Calculated properties

1. Bi4P2S3 [P-3m1]: r2SCAN+rVV10 cell volume per atom 25.5 Å³ per atom
2. monoclinic In5Si [P2/m]: PBEsol cell volume per atom 24.0 Å³ per atom
3. monoclinic MnSnNi10 [C2/m]: MACE-MPA-0 (machine-learned potential) cell volume per atom 11.8 Å³ per atom
4. tetragonal Rb2Cd2F4BrCl [I4mm]: vdW-DF3-opt2 cell volume per atom 23.6 Å³ per atom
5. rhombohedral CuAl4 [R-3m]: vdW-DF2 cell volume per atom 16.1 Å³ per atom
6. CsAgAsCl6 [C2], +0.5% uniaxial strain along [001]: PET-OMAD-S (machine-learned potential) cell volume per atom 32.5 Å³ per atom
7. monoclinic tellurium disulfide [C2]: r2SCAN+D3(BJ) cell volume per atom 27.1 Å³ per atom
8. triclinic CsSiSe3 [P-1]: PET-MAD-S 1.6+D3(BJ) (machine-learned potential) cell volume per atom 31.9 Å³ per atom
9. rhombohedral Zr2InS [R3m]: BLYP cell volume per atom 22.1 Å³ per atom
10. cubic PdSi2 [Fm-3m]: vdW-DF-C09 cell volume per atom 16.4 Å³ per atom
11. orthorhombic CsRb4ICl4 [Imm2]: HSE06 cell volume per atom 41.3 Å³ per atom
12. tetragonal YPt3P [P4mm], -2% biaxial strain in the (001) plane: MS-PBEl cell volume per atom 16.7 Å³ per atom
13. PbGe2F6 [C2/m]: PBEsol cell volume per atom 16.9 Å³ per atom
14. tetragonal MgTi2Mo [P4/mmm]: N12 cell volume per atom 17.3 Å³ per atom
15. tetragonal Zr2Nb2Zn [I4/mmm]: PBEsol cell volume per atom 18.6 Å³ per atom
16. cubic distrontium germanide [Fm-3m]: PET-OMat-S (machine-learned potential) cell volume per atom 37.8 Å³ per atom; vs observed: Sr2Ge (Pnma): volume = 33.67 Å³/atom (diffraction)